Simulation summary

Compound	Space group	Case	Theory	Remark	Result	experiment
Cd4SSeTe2	R3m	neutral Se vacancy, 32-atom cell	PW91	-	computed widest gap near the Fermi level 0.380 eV; computed gap between filled and empty levels 0.380 eV	-
orthorhombic Ta2O5	Pmmn	oxygen-site nitrogen (site 3 of 3), doped with 5% nitrogen	HSE06@PBE	doubtful	computed widest gap near the Fermi level 2.439 eV; net spin moment of the cell 1 μB; largest spin moment on one atom 0.245 μB	undoped Ta2O5 (phase not stated): band gap = 4.0 eV
trigonal CdZn3Te4	P3m1	-	GGA-PBEsol	-	computed widest gap near the Fermi level 0.887 eV; computed gap between filled and empty levels 0.887 eV	-
hexagonal Al2SeS	P-6m2	selenium-site phosphorus, doped with 12.5% phosphorus	revPBE+D3(BJ)	-	computed widest gap near the Fermi level 0.650 eV; computed gap between filled and empty levels 0.000 eV	-
MgZnO2	P4/mmm	neutral Zn vacancy, 32-atom cell	GGA-PBEsol	doubtful: the moment doesn't fit the electron count, so bands are partly filled on this k-mesh	computed widest gap near the Fermi level 1.985 eV; computed gap between filled and empty levels 0.000 eV	MgZnO2 (alloy, P63mc): band gap = 4.5 eV (film)
In2Ga3AlN6	P3m1	P substituting for N (site 6 of 6), 1 in 24	r²SCAN	-	computed widest gap near the Fermi level 0.781 eV; computed gap between filled and empty levels 0.781 eV	-
trigonal Al2GaB3N3P3	P31m	neutral vacant phosphorus site, cell size N_atoms = 36	MS2	-	computed widest gap near the Fermi level 0.277 eV; computed gap between filled and empty levels 0.000 eV	-
rhombohedral LaSc2BiO6	R3	neutral interstitial bismuth, cell size N_atoms = 30	GGA-PBEsol	-	computed widest gap near the Fermi level 0.679 eV; computed gap between filled and empty levels 0.277 eV	-
tetragonal In2Ga2Al3P7	I-4m2	neutral indium-on-gallium antisite, cell size N_atoms = 28	GGA-PBEsol	-	computed widest gap near the Fermi level 1.452 eV; computed gap between filled and empty levels 1.452 eV	-
rhombohedral YSc2InN4	R3m	neutral vacant yttrium site, cell size N_atoms = 32	optB88-vdW	-	computed widest gap near the Fermi level 1.084 eV; computed gap between filled and empty levels 0.000 eV	-
GeBi4Te7	P-3m1	neutral Te vacancy (site 1 of 4), 36-atom cell	PBEsol0	-	computed widest gap near the Fermi level 1.311 eV; computed gap between filled and empty levels 1.311 eV	undoped GeBi4Te7 (layered, alternating Bi2Te3 quintuple and GeBi2Te4 septuple layers, PbBi4Te7 type, P-3m1): band gap = 0.17 eV (single crystal, 23 K, ARPES)
BiSb3Se4Te2	-	neutral vacant selenium site (site 3 of 4) in a sheet, cell size N_atoms = 20	HSE06@PBE	-	computed widest gap near the Fermi level 0.730 eV; computed gap between filled and empty levels 0.730 eV	-
tetragonal SnGeO2	P4/nmm	neutral vacant oxygen site (next to 4 Ge), cell size N_atoms = 32	HSE06@PBE	doubtful	computed widest gap near the Fermi level 0.716 eV	-
trigonal MgZn3S4	P3m1	neutral vacant sulfur site (site 1 of 4), cell size N_atoms = 32	HSE06@PBE	-	computed widest gap near the Fermi level 2.512 eV; computed gap between filled and empty levels 2.512 eV	Zn0.75Mg0.25S (alloy, P63mc): band gap = 3.95 eV (film, 300 K, optical transmission)
Na4LiF5	R-3m	Hg substituting for Na (site 1 of 2), 1 in 12	GGA-PBE	doubtful: the moment doesn't fit the electron count, so bands are partly filled on this k-mesh	computed widest gap near the Fermi level 2.886 eV; computed gap between filled and empty levels 0.000 eV	-
rhombohedral MgGeN2	R-3m	neutral vacant magnesium site, cell size N_atoms = 28	GGA-PBEsol	-	computed widest gap near the Fermi level 2.642 eV; computed gap between filled and empty levels 0.000 eV	MgGeN2 (Pna21): band gap = 4.28 eV (film, optical transmittance)